Task: estimate the HSE06 result for EuZnIn in Imm2 (+0.8% biaxial strain in the (001) plane).
Answer: net spin moment 2.40 μ_B/atom
Experimentally, unstrained EuZnIn (alloy, Imma) has a saturation moment per atom of 2.333 μB (in a saturating field, 5 K, magnetisation).

Q: What does HSE06 give for Cs2Cu2HfSe4 in P1?
A: The volumetric mass density is 5.256 g/cm^3, the mean nearest-neighbour distance is 2.697 angstrom, the a-axis lattice constant is 7.873 angstrom, the lattice parameter b is 8.344 angstrom and the unit-cell parameter c is 9.467 angstrom.

Q: What does PBEsol give for Au2FeIn in Pmmm (uniaxial strain ∥ [100]: +1.5%)?
A: The mean atomic volume is 16.6 Å3/atom.

Task: estimate the r2SCAN+rVV10 result for FeNi3 in Pmmm.
Answer: net spin moment 1.26 μ_B/atom
Measurements on FeNi3 (Pm-3m) find a saturation moment per atom of 1.183 μB (magnetic induction).

Task: estimate the PBEsol result for cubic Cl6Cs2CuSb.
Answer: Hill shear modulus 12.13 GPa, Hill Young's modulus E_H 32.77 GPa, ν_VRH 0.351, v_L (polycrystal) 3.597 km/s and shear sound speed (polycrystalline) 1.725 km/s

Q: What does r2SCAN give for FeIr3Nb4 in I4/mmm?
A: The elastic constant C33 is 415.5 GPa, the elastic constant C44 is 105.3 GPa, the ν_VRH is 0.366, the v_L (polycrystal) is 5.175 km/s, the shear sound speed (polycrystalline) is 2.378 km/s and the Debye temperature derived from elastic moduli is 320.2 K.

Q: What does mTASK give for manganese diboride in P6/mmm (uniaxial strain ∥ [0001]: +1.2%)?
A: The density of states within about 0.4 eV of the Fermi energy is 0.088 states/eV per atom and the maximum atom-resolved spin moment is 3.328 μB.
In experiments on unstrained MnB2 (P6/mmm), the ordered moment is 2.6 μB (for Mn, by neutron diffraction).

Task: estimate the PET-MAD-S 1.6 (machine-learned potential) result for Ir3Nb4Pt in P2/m (P = 7.5 GPa).
Answer: mean atomic volume 15.5 Å3/atom

Task: estimate the B3PW91 result for FePS in P21/c.
Answer: computed band gap E_g 1.79 eV
When it is measured, the band gap is 0.25 eV (arsenopyrite type, ceramic, thermal gap, from resistivity above 500 K, resistivity vs temperature).

Q: What does rVV10 give for CO2 in Pa-3?
A: The lowest zone-center optical phonon frequency (negative if imaginary) is 73.05 cm-1.

Task: estimate the optB88-vdW result for Pb4GeTe5 in I4.
Answer: electron band mass 0.27 m₀

Task: estimate the mBJ result for Ruddlesden-Popper barium orthostannate in I4/mmm (P = 3 GPa).
Answer: direction-averaged hole mass m_h (harmonic mean) 1.915 m₀ and median optical transition energy E_med 9.932 eV

Q: What does evGW@r2SCAN give for ordered BeS0.2Te0.8 in Imm2?
A: The computed band gap E_g is 2.77 eV.

Task: estimate the PBEsol result for Al4NP2Sb in Pmm2.
Answer: density of states within about 0.2 eV of the Fermi energy 0.181 states/eV per atom

Task: estimate the r2SCAN result for YMnGe2 in Cmcm (remark: not the ground state; doubtful).
Answer: lowest zone-center optical phonon frequency (negative if imaginary) -25.34 cm-1

Q: What does r2SCAN give for F2NbO in P4/mmm?
A: The formation enthalpy is -3.02 eV atom⁻¹.

Task: estimate the HSE06 result for CoHf6Se2 in P-62m (uniaxial strain ∥ [1-100]: +2.4%).
Answer: density of states within about 0.2 eV of the Fermi energy 0.401 states/eV per atom, E(ε) − E(0) 5.292 meV/atom and axial stress under uniaxial loading (tensile positive) 3.821 GPa

Q: What does GAM give for Ti3Te4 in C2/m (at 1.5 GPa)?
A: The mean atomic volume is 24.3 Å3/atom.

Q: What does GW (G0W0@r2SCAN) give for NbO5V in P4/nmm?
A: The computed smallest direct gap is 3.221 eV.

Q: What does LDA give for CuV in P4/mmm (lattice fixed to that of VNi)?
A: The density of states within about 0.2 eV of the Fermi energy is 1.056 states/eV per atom and the ⟨v_F⟩ is 4.070 10⁵ m/s.

Task: estimate the r2SCAN result for LaLuAsBi in R3m.
Answer: computed band gap E_g 0.00 eV

Q: What does LDA give for Au2InS4Sc in P2221 (remark: doubtful: it includes the strain energy of another functional's geometry)?
A: The formation enthalpy is -0.71 eV atom⁻¹.

Task: estimate the r2SCAN result for F6TlU in R-3.
Answer: mean atomic volume 16.9 Å3/atom

Q: What does HSE06 give for CuInPdZr in F-43m (remark: doubtful: it includes the strain energy of another functional's geometry)?
A: The formation enthalpy is -0.62 eV atom⁻¹.